Computed values

* Ga2InPAs2 in Imm2: HSE06 theoretical Eg^dir 1.322 eV
* LuHI2 in P63/mmc, +1.6% uniaxial strain along [11-20]: HSE06+D3 (remark: doubtful: the cell may not be fully relaxed) volume 26.5 Å³ per atom
* VTi2HfO8 in C222, no. 21, +1.6% biaxial strain in the (100) plane: LDA mean density of states in a window of roughly ±0.4 eV centred on EF 0.343 states/eV per atom, spin polarization around the Fermi energy 80.89 %, maximum local spin moment 0.714 μ_B
* BeSe in P63/mmc: MACE-MPA-0 (machine-learned potential) volume 14.7 Å³ per atom
* CoFe2Ge in F-43m, no. 216: PBEsol Hill-averaged Poisson ratio 0.329, longitudinal wave velocity of the polycrystalline aggregate 6.147 km/s, transverse wave speed cT in a polycrystalline solid 3.100 km/s, θD from the mean sound velocity 463.0 K
* Sn4CuPt3Ba2 in P-4m2, no. 115, +4.5% uniaxial strain along [001]: optB86b-vdW mean density of states in a window of roughly ±0.2 eV centred on EF 0.535 states/eV per atom
* ordered GeZnS1.5Te0.5 in Cm, no. 8: r2SCAN (remark: doubtful: it includes the strain energy of another functional's geometry) ΔEf -0.34 eV/atom
* C10H4N4S4 in P2_1/c, no. 14: PET-MAD-S 1.6+D3(BJ) (machine-learned potential) volume 13.1 Å³ per atom; vs observed: volume = 13.06 Å³/atom (291 K, diffraction)
* V2Ba3O7 in I4/mmm, no. 139: r2SCAN volume 13.8 Å³ per atom
* Ti2AlC in Cmmm, no. 65: PBEsol volume 13.8 Å³ per atom
* Al6Ni4RuIr in I4mm, no. 107: MS2 mean density of states in a window of roughly ±0.4 eV centred on EF 0.391 states/eV per atom
* Al3PtIr2 in Cmmm, no. 65: HSE06 theoretical VBM–CBM gap 0.00 eV
* Sn3S2Te4 in P3m1, no. 156: vdW-DF-cx mean density of states in a window of roughly ±0.2 eV centred on EF 0.310 states/eV per atom
* C6H10N2O4 in Ibam, at 4.5 GPa: HSE06+D3(BJ) theoretical Eg^dir 2.381 eV
* Cr6IrRh in Pm-3, -1% biaxial strain in the (001) plane: r2SCAN volume 12.0 Å³ per atom
* Ni5PtPd2 in Cmmm, no. 65: PET-OMat-S (machine-learned potential) ΔEf 0.00 eV/atom
* Sb4Al3P6As in R3m, no. 160: r2SCAN volume 28.5 Å³ per atom
* K4CuAgSbBi in Cm, +1.5% uniaxial strain along [001]: ωB97X theoretical Eg^dir 5.580 eV
* Sn4Ag5 in I4/mmm, no. 139: PBEsol ΔEf 0.04 eV/atom
* SiTe in Cmc2_1, no. 36, started as P21: HSE06 theoretical Eg^dir 1.122 eV
* rock-salt InN in Fm-3m, no. 225: r2SCAN shear modulus (VRH average) 109.3 GPa, E_Hill 274.0 GPa, second-order elastic constant C11 346.7 GPa, second-order elastic constant C12 77.85 GPa, second-order elastic constant C13 132.0 GPa, second-order elastic constant C33 293.6 GPa
* AgRbSiF6 in P312, no. 149: r2SCAN ΔEf -2.91 eV/atom
* La2CoCuGe2 in P-6m2: PET-OMat-S (machine-learned potential) bulk modulus K 78 GPa
* SiF4 in C2/c, on the lattice of GeF4: rVV10 (remark: doubtful) mh* (harmonic average over directions) 7.136 m₀